Calculated properties

crystal & symmetry & case & experimental value & method & result \\
\hline
orthorhombic PbBrCl & Cmmm, No. 65 & - & - & GLLB-SC & m$_{e}$* 0.38 m_0 \\
trigonal ZnBe$_{2}$BaB$_{2}$O$_{6}$F$_{2}$ & P$\bar{3}$, No. 147 & at 4 GPa & - & r2SCAN & m$_{e}$* 0.62 m_0 \\
tetragonal HgPd$_{2}$MgSr & I$\bar{4}$m2, No. 119 & same cell size and shape as SrMgPd$_{2}$Zn & - & HSE06 & single-crystal elastic constant C33 133.4 GPa; single-crystal elastic constant C44 22.53 GPa; Hill-averaged Poisson ratio 0.393; longitudinal wave speed c$_{L}$ in a polycrystal 3.698 km s⁻¹; transverse acoustic velocity v$_{T}$ in polycrystalline form 1.552 km s⁻¹; Debye temperature derived from elastic moduli 188.8 K \\
GaNbO4 & P2/c & - & - & GW (G0W0@r²SCAN) & calculated E$_{gap}$ 4.75 eV \\
rhombohedral ordered Lu$_{2}$Si$_{1.5}$Ge$_{0.5}$O$_{7}$ & R$\bar{3}$m, No. 166 & - & - & MACE-MPA-0 (machine-learned potential) & E$_{form}$ -3.18 eV per atom \\
orthorhombic ZnNi$_{2}$Sc$_{2}$ & Immm, No. 71 & -1.5% (010) biaxial strain & - & PET-OMAD-S (machine-learned potential) & mean atomic volume 15.1 Å^3/atom \\
rhombohedral Ga$_{5}$In$_{2}$P$_{6}$Sb & R3m, No. 160 & +1.5% (0001) biaxial strain & - & GW (G0W0@r²SCAN) & calculated smallest valence-to-conduction band gap at the same k-point 0.856 eV \\
monoclinic C$_{6}$F$_{4}$I$_{2}$ & P2$_{1}$/c, No. 14 & - & - & r²SCAN+rVV10+SOC & m$_{e}$* 0.75 m_0 \\
MnCoGe & P-62m & - & MnCoGe (hexagonal Ni2In-type, P63/mmc): ordered moment 2.4 μB (for Mn, NMR) & PBEsol+SOC & density of electronic states g(E) within roughly 0.2 eV on either side of the Fermi level 0.602 states/eV per atom; largest on-site spin moment 3.098 Bohr magnetons; largest orbital moment magnitude on any atom 0.037 Bohr magnetons \\
hexagonal AlTi$_{2}$N & P6$_{3}$/mmc, No. 194 & +1.5% (11$\bar{2}$0) biaxial strain & - & r2SCAN & mean atomic volume 13.4 Å^3/atom \\
Rh6AgCu & C2/m & - & - & PBEsol & calculated density 12.02 g/cm³; ⟨d$_{NN}$⟩ 2.631 Å; lattice parameter a 8.504 Å; b-axis lattice constant 3.776 Å; cell parameter along the c axis 7.577 Å; lattice angle β of the conventional cell 116.4 ° \\
rhombohedral ordered Ta$_{0.5}$Nb$_{0.5}$Si & R$\bar{3}$m, No. 166 & - & - & PET-MAD-S 1.6 (machine-learned potential) & single-crystal elastic constant C44 122.9 GPa; Hill-averaged Poisson ratio 0.314; longitudinal wave speed c$_{L}$ in a polycrystal 5.429 km s⁻¹; transverse acoustic velocity v$_{T}$ in polycrystalline form 2.828 km s⁻¹; Debye temperature derived from elastic moduli 368.4 K \\
TaS3 & P21/m & - & - & r²SCAN+D3(BJ) & average of the 8 shortest interatomic distances from the Ta site 2.543 Å \\
cubic Co$_{3}$Ti & Fm$\bar{3}$m, No. 225 & - & - & LDA & total magnetic moment per atom 0.69 μB/atom \\
tetragonal CuPt$_{6}$Zr & P4/mmm, No. 123 & - & - & PBEsol & mean atomic volume 15.1 Å^3/atom \\
Cu2ZnTiS2Se2 & C2 & - & - & PBEsol & total energy with respect to the Fmm2-ordered phase -0.021 meV per atom \\